{"compound": "tetragonal Rb₂HfClBr₅", "space_group": "I4mm, no. 107", "method": "r2SCAN meta-GGA", "calculated minimum vertical band gap [eV]": 3.606}
{"compound": "rhombohedral Mg₂BiSbO₆", "space_group": "R3̄, no. 148", "method": "HSE06 hybrid DFT", "calculated minimum vertical band gap [eV]": 4.339, "median photon energy of the optical transitions [eV]": 8.682}
{"compound": "rhombohedral C₄Cl₃CoO₄Pb", "space_group": "R3, no. 146", "system": "at the lattice parameters of C₄Cl₃CoO₄Ge", "method": "HSE06+D3", "calculated minimum vertical band gap [eV]": 3.561}
{"compound": "rhombohedral Mg₂ZrPbO₆", "space_group": "R3, no. 146", "system": "biaxially strained by +3% in the (0001) plane", "method": "HSE06 hybrid DFT", "calculated minimum vertical band gap [eV]": 3.782, "directional harmonic mean hole mass ⟨1/m_h*⟩⁻¹ [m0]": 2.017, "E(ε) − E(0) [meV/atom]": 20.35, "average in-plane stress (σ_xx + σ_yy)/2 (tensile > 0) [GPa]": 9.298}
{"compound": "C16H4F6P2Te2", "space_group": "P-1", "method": "HSE06+D3(BJ)", "calculated minimum vertical band gap [eV]": 1.664}
{"compound": "wurtzstannite copper zinc silicon selenide", "experimental value": "smallest direct gap = 2.35 eV (wurtz-stannite, 300 K)", "method": "HSE12", "calculated minimum vertical band gap [eV]": 2.078, "median photon energy of the optical transitions [eV]": 6.521}
{"compound": "tetragonal plumbous oxide", "system": "+2.25% shear deformation between [100] and [001]", "experimental value": "unstrained PbO (P4/nmm): smallest direct gap = 2.84 eV (300 K, optical absorption)", "method": "rVV10", "calculated minimum vertical band gap [eV]": 1.995}
{"compound": "orthorhombic Mg₄SSe₂Te", "space_group": "C222, no. 21", "system": "uniaxial strain ∥ [001]: +1.6%", "method": "revTPSS", "calculated minimum vertical band gap [eV]": 2.622}